Calculated properties

According to r2SCAN, CsRbAg2Se2 (space group P4mm) (on the lattice of CsRbNa2Se2) has a lowest optical phonon frequency at Γ (imaginary shown as negative) of 28.54 cm⁻¹.

According to r2SCAN, ordered PbGe0.5Si4.5 (space group P3m1, trigonal) has a calculated electronic band gap of 0.0 eV.

In experiments on SrMoO4 (I41/a), the formation enthalpy is -1549 kJ/mol (298 K, Kubaschewski's thermochemical tables). At the N12 level, SrMoO4 (space group R-3m, rhombohedral) shows a formation energy of -2.1 eV/atom.

At the SevenNet-0 (machine-learned potential) level, Y2VFeO2Se4 (space group C2/m) shows a compression modulus of 93 GPa.